Simulation summary

compound	space group	system	functional	remark	mean atomic volume [Å³ per atom]	measured
HfTiSnSiO8	I-4m2	at 8 GPa	r²SCAN	-	11.0	-
stishovite (silica)	-	-1.2% uniaxial strain along [110]	LDA	-	7.5	unstrained SiO2 (P42/mnm): volume = 7.77 Å³/atom (300 K, diffraction)
Zr3Mo2N5	R-3m	at 2 GPa	PET-MAD-S 1.6 (machine-learned potential)	-	11.2	-
YRu2Si2	I4/mmm	-	PBE	-	16.8	-
HfV5CN5	P3m1	-3.6% biaxial strain in the (0001) plane	r²SCAN	-	8.8	-
SnPb3Se4	Cmmm	-1.5% biaxial strain in the (001) plane	CHGNet 0.3.0 (machine-learned potential)	-	29.2	-
B4 magnesium oxide	-	+2.4% uniaxial strain along [0001]	PBEsol	-	12.0	unstrained MgO (Fm-3m): volume = 9.34 Å³/atom (diffraction)
ordered MoS0.25Se1.75	Pm	+1.5% biaxial strain in the (001) plane	r2SCAN+D3(BJ)	-	20.6	-
PtCuAl3	P3m1	+1% biaxial strain in the (0001) plane	AM05	-	15.6	-
Li4BiCo3O8	C2/m	-	PBE+U	-	10.0	-
Ga6SbPS4	C2/m	-	PBEsol	-	18.6	-
BiCl3 (bismuth chloride)	Pm-3m	-	PBEsol	-	38.7	BiCl3 (Pna21): volume = 27.58 Å³/atom (diffraction)
Be3InPSb2	P-6m2	-	PBE	-	20.0	-
Lu2Ni3Si5	Ibam	+1% uniaxial strain along [010]	PET-OMat-S (machine-learned potential)	-	14.7	-
PbSn3S4	R-3m	at 1.5 GPa	CHGNet 0.3.0 (machine-learned potential)	-	24.6	-
SnGe	P63mc	-	r²SCAN	-	28.8	-
ordered Hf0.75Ti0.25N	Pm-3m	+2.4% uniaxial strain along [111]	PBEsol	-	11.0	-
ZrPCl	P3m1	-2.4% biaxial strain in the (0001) plane	LDA	-	21.2	-
wurtzite AlP	P63mc	at 3 GPa	GFN1-xTB (tight binding)	-	20.7	-
VNbSiN	R3m	at 4.5 GPa	r²SCAN	-	12.3	-
RbLiTa2O6	Amm2	-2% biaxial strain in the (001) plane	PBE	-	12.8	-
Ru2Rh3Co3	P3m1	+1% biaxial strain in the (0001) plane	PBEsol	-	12.7	-
ordered Cs0.5K0.5F	P4/mmm	-	PET-MAD-S 1.6 (machine-learned potential)	-	23.7	-
ordered CdS0.5Te0.5	P3m1	+1.5% biaxial strain in the (0001) plane	Stillinger-Weber (force field)	-	29.7	-
hcp rubidium	-	-	r²SCAN	-	95.2	Rb (Im-3m): volume = 88.23 Å³/atom (77 K, diffraction)
BaPbV2Se6	P-6m2	at 2 GPa	PBE	-	23.7	-
SnSi4CGe4	R3m	at 4 GPa	PET-MAD-S 1.6 (machine-learned potential)	-	19.5	-
L12 FeCu3	Pm-3m	-	EAM (force field)	not the ground state	11.9	-
NaScTi2O6	I-42m	-	PBE	-	10.9	-
In3PSb2	P3m1	-	PBEsol	-	31.4	-
CoPt3Ni2Cu6	Pmm2	+2.4% biaxial strain in the (100) plane	EAM (force field)	-	12.0	-
Zr2CN	R-3m	-	LDA	-	12.1	-